Simulation summary

With PBEsol, we obtain for a neutral Hf vacancy (site 1 of 2) in Hf4AlC2Te (P-6m2) (32-atom cell, from the pure elements) a defect formation energy of 3.9 eV.

Calculations on Ge2Pd6Sc (No. 189) with HSE06 yield an electronic density of states near the Fermi level (within about 0.4 eV) of 0.217 states/eV per atom.

With LDA, we obtain for the (110) surface of BaPdS2 (Cmcm) (5.7 Å film) an electron affinity (EA) of 3.1 eV.

With r2SCAN, we obtain for the PdScSi (001) surface (No. 62) (d_slab = 11.2 Å) a mean NN distance of 2.558 angstrom, a film thickness (nucleus to nucleus) of 9.803 angstrom and a shortest nearest-neighbor distance of 2.424 angstrom.

With r2SCAN+rVV10, we obtain for S4SnTa (No. 11) an electronic density of states near the Fermi level (within about 0.4 eV) of 0.250 states/eV per atom.

Calculations on CuMo6Pt (No. 200) with HSE06 (remark: doubtful) yield an electronic density of states near the Fermi level (within about 0.4 eV) of 0.628 states/eV per atom.

Calculations on the OZn (11-20) surface (No. 160) (d_slab = 6.4 Å) with HISS yield an electron affinity (EA) of 3.6 eV. As measured, OZn (P63mc) has an electron affinity of 4.38 eV ((11-20) face).

Calculations on a Sr-on-Ba substitution in BaGe2Sn2 (No. 139) (1-in-5 replacement) with rev-vdW-DF2 yield an electronic density of states near the Fermi level (within about 0.4 eV) of 0.385 states/eV per atom.

Calculations on the (100) surface of Zr2Co2Al (Immm) (8.0 Å film) with SevenNet-l3i5 (machine-learned potential) yield an E_surf of 1.6 J/m2.

With HSE06+D3(BJ), we obtain for a Bi-on-Pt substitution (site 1 of 2) in Pt4Se10Ti (No. 164) (1-in-12 replacement) an electronic density of states near the Fermi level (within about 0.4 eV) of 0.162 states/eV per atom.

Calculations on a (110) film of Ta4VMo (about 9 Å thick, with Ti for the outermost V) with r2SCAN yield an E_vac − EF of 4.8 eV.

Calculations on the SeTeZn2 (010) surface (No. 8) (d_slab = 10.4 Å) with r2SCAN+D4 yield an electron affinity (EA) of 3.5 eV.

With r2SCAN+rVV10, we obtain for the Ag2Se8Sn3 (110) surface (No. 12) (d_slab = 13.0 Å) an electron affinity (EA) of 4.6 eV.

With PBEsol, we obtain for the (010) surface of RbK2SnSb3 (Cm) (10.8 Å film) a mean NN distance of 3.108 angstrom, a film thickness (nucleus to nucleus) of 9.579 angstrom and a shortest nearest-neighbor distance of 2.737 angstrom.

With PET-OMat-S (machine-learned potential), we obtain for WNi4 (C2/m) (remark: doubtful) an atomic volume of 12 Å3/atom. In the lab, WNi4 (I4/m) shows a volume of 11.67 Å³/atom (diffraction).

With r2SCAN, we obtain for Al4Cu4Mo3 (No. 8) an electronic density of states near the Fermi level (within about 0.4 eV) of 0.476 states/eV per atom.

With HSE06, we obtain for the CScSeY (11-20) surface (No. 160) (d_slab = 8.9 Å) a mean NN distance of 2.340 angstrom, a film thickness (nucleus to nucleus) of 8.261 angstrom and a shortest nearest-neighbor distance of 2.163 angstrom.

With optB88-vdW, we obtain for a (10-11) slab of Ba2Sr7 (slab thickness ca. 10 Å, Miller indices {811} in the underlying cubic lattice, Y substitution at the outermost Sr positions) a calculated E_gap of 0.0 eV.

Calculations on a S-on-O substitution (5-fold site) in Fr2O4TaTl (No. 44) (doped with 3.12% sulfur) with HSE06 yield a lattice parameter a of 6.505 angstrom, a unit cell dimension b of 9.321 angstrom, a unit cell dimension c of 7.201 angstrom, a mean nearest-neighbor distance dNN of the dopant site of 2.335 angstrom and a lattice volume change on a per-atom basis of 2.761 %.

With MS-B86bl, we obtain for a (110) slab of Fe2RhTi (roughly 8 angstroms thick) (remark: doubtful) an E_vac − EF of 4.4 eV.

With SCAN, we obtain for neutral interstitial F in Cs2F6Tc (No. 164) (supercell size: 27 atoms) an electronic density of states near the Fermi level (within about 0.4 eV) of 0.798 states/eV per atom.

Calculations on Sb substituting for Te (site 3 of 7) in Cd7ZnSeTe7 (Cm) (1 in 21) with HSE06 yield a calculated energy of the lowest unoccupied state relative to the highest occupied state of 0.000 eV.

With LDA, we obtain for AgCl3Cs (No. 139) (remark: doubtful) an electronic density of states near the Fermi level (within about 0.4 eV) of 0.229 states/eV per atom.

With SevenNet-0 (machine-learned potential), we obtain for the (010) surface of CaRhZn (Pnma) (6.6 Å film) an E_surf of 1.0 J/m2.